Simulation summary

CeOs4P12 (Im-3) was studied in r2SCAN+rVV10, where its elastic stiffness c33 equals 374 GPa, its elastic stiffness c44 equals 130 GPa and its elastic stiffness c66 equals 130 GPa.

Within PBE, platinum selenide (PtSe2) (P-3m1) (remark: it relaxed far from the starting structure) is found to have a ΔHf of -0.40 eV per atom.

rock-salt HfC (Fm-3m) was studied in r2SCAN, where its G (polycrystalline average) equals 195 GPa, its orientation-averaged Young's modulus equals 463 GPa, its aggregate Poisson's ratio equals 0.186, its elastic stiffness c11 equals 520 GPa, its elastic stiffness c12 equals 109 GPa and its elastic stiffness c13 equals 109 GPa. In the lab, HfC (Fm-3m) shows a shear modulus of 193 GPa (polycrystal, 298 K, C/Hf 0.967, adjusted to zero porosity), a Young's modulus of 461 GPa (room-temperature experiment of Brown et al. 1966), a Poisson's ratio of 0.18 (cubic), a C11 of 500 GPa and a C12 of 114 GPa (B1 NaCl, 298 K).

Within HSE06 with spin-orbit coupling, chalcostibite CuSbS2 (Pnma) (cell and ions relaxed in r2SCAN+rVV10) is found to have a computed smallest direct gap of 1.64 eV. When CuSbS2 (Pnma) is measured, the smallest direct gap is 1.6 eV (300 K, optical absorption).

Within OFR2, antifluorite Be2C is found to have a lattice constant a of 4.345 Å. Experiment gives it a = 4.33 Å (CaF2 type).

Within BEEF-vdW, with its ensemble's spread, osmium silicide (Os2Si3) (Pbcn) is found to have a ΔHf of -0.41 eV per atom. As measured, Os2Si3 (Pbcn) has a formation enthalpy of -49.5 kcal/mol (298 K).

Within PBE0, orthorhombic CsPbBr3 (Pnma) is found to have a computed smallest direct gap of 3.38 eV.

Within BLYP, ruthenium oxide (RuO2) (P4_2/mnm) is found to have a ΔHf of -1.15 eV per atom. When RuO2 (P42/mnm) is measured, the formation enthalpy is -305 kJ/mol (tetragonal, 298 K).

alpha-Cr2O3 (lattice parameters and atomic positions from r2SCAN+U) was studied in G₀W₀@r2SCAN+U, where its computed smallest direct gap equals 3.94 eV. Experiment gives Cr2O3 (corundum, R-3c) a smallest direct gap of 3.2 eV (film, 300 K, UV-Vis-IR absorption).

Within PBE+D3, uranium ruthenium silicide (URu2Si2) (I4/mmm) (remark: in its own antiferromagnetic order) is found to have a magnetization M of 0.00 Bohr magnetons per atom.

Within revTPSS, potassium red bronze (KMo3O9) is found to have a site-resolved spin magnetic moment of Mo of 0.00 μ_B.

L12 NbRh3 was studied in PBE, where its volume per atom equals 14.7 Å3/atom. Experiment gives it a volume of 14.43 Å³/atom (diffraction).

BiPS4 (Ibca) (cell and ions relaxed in r2SCAN+rVV10) was studied in LC-ωPBE, where its computed smallest direct gap equals 6.86 eV.

Within B3LYP, rhenium phosphide (Re2P) (Pnma) is found to have a G (polycrystalline average) of 183 GPa, an orientation-averaged Young's modulus of 454 GPa, an aggregate Poisson's ratio of 0.240, an elastic stiffness c11 of 638 GPa, an elastic stiffness c12 of 189 GPa and an elastic stiffness c13 of 182 GPa.

diamond (C) was studied in BLYP, where its volume per atom equals 5.8 Å3/atom. In the lab, C (Fd-3m) shows a volume of 5.67 Å³/atom (diffraction).

α-FeP4 (P21/c) was studied in r2SCAN-L, where its volume per atom equals 14.6 Å3/atom. Measurements on FeP4 (C2221) find a volume of 14.13 Å³/atom (diffraction).

Within LAK, CuAu-I-type MnPt is found to have a volume per atom of 15.5 Å3/atom. Measurements on it find a volume of 13.79 Å³/atom (diffraction).

Within B3LYP, spinel Ag2MoO4 (remark: the highest of several) is found to have an ωLO(q → 0) of 873 cm-1.

Within r2SCAN+D3, AlVTe2O8 (P21/c) is found to have a lattice constant a of 7.878 Å, a unit cell dimension b of 4.803 Å, a lattice parameter c of 17.583 Å and a β angle of 113.16 °. In experiments on it, a = 7.935 Å (298 K, X-ray diffraction, on the paper's own axes).

Within B3LYP, orthorhombic GeS (Pnma) is found to have a volume per atom of 27.5 Å3/atom. In the lab, it shows a volume of 20.54 Å³/atom (diffraction).

Within RPBE, δ-Er2S3 (P2_1/m) is found to have a volume per atom of 24.1 Å3/atom. Experiment gives it a volume of 22.95 Å³/atom (diffraction).

Within r2SCAN+rVV10 with independent particles and HSE06's gap, where absorption reaches 1 per μm, strontium cadmium antimonide (SrCd2Sb2) (P-3m1) (cell and ions relaxed in r2SCAN+rVV10) is found to have a computed optical bandgap (Eg^opt) of 0.85 eV.

Within PBE, cesium samarium cadmium selenide (CsSmCdSe3) (Cmcm) is found to have a ΔHf of -1.38 eV per atom.

iron oxide (Fe4O5) (Cmcm) was studied in PBE+U, where its lattice constant a equals 2.913 Å, its unit cell dimension b equals 10.079 Å and its lattice parameter c equals 12.755 Å. In the lab, it shows a = 2.893, b = 9.807, c = 12.583 Å (X-ray powder diffraction, on the paper's own axes).

Within HSEsol, spinel Na2WO4 is found to have a ΔHf of -2.18 eV per atom. Experimentally, it has a formation enthalpy of -370.2 kcal/mol (298 K).

BaIrO3 (Pm-3m) was studied in LDA, where its site-resolved spin magnetic moment of Ir equals 0.00 μ_B.

Within revPBE+D3, Bi7O5F11 (C2) is found to have a ΔHf of -2.01 eV per atom.

monoclinic CsH2PO4 (P2_1/m) was studied in revTPSS, where its G (polycrystalline average) equals 8.59 GPa, its orientation-averaged Young's modulus equals 22.5 GPa, its aggregate Poisson's ratio equals 0.307, its elastic stiffness c11 equals 77.1 GPa, its elastic stiffness c12 equals 6.6 GPa and its elastic stiffness c13 equals 8.4 GPa.

rutile IrO2 was studied in PBE, where its site-resolved spin magnetic moment of Ir equals 0.00 μ_B.

Within MS2, SrMg3SiN4 (I41/a) is found to have a lattice constant a of 11.503 Å and a lattice parameter c of 13.516 Å. In the lab, it shows a = 11.495, c = 13.512 Å (293 K, diffraction).

Within HSEsol, rock-salt SrSe (Fm-3m) is found to have a computed Eg of 2.93 eV. In the lab, SrSe (Fm-3m) shows an optical gap of 3.73 eV (NaCl type, 300 K, absorption edge).

ThSi2 (P6/mmm) was studied in B3LYP, where its ΔHf equals -0.42 eV per atom. As measured, ThSi2 (P6/mmm) has a formation enthalpy of -174.1 kJ/mol (hexagonal, 298 K).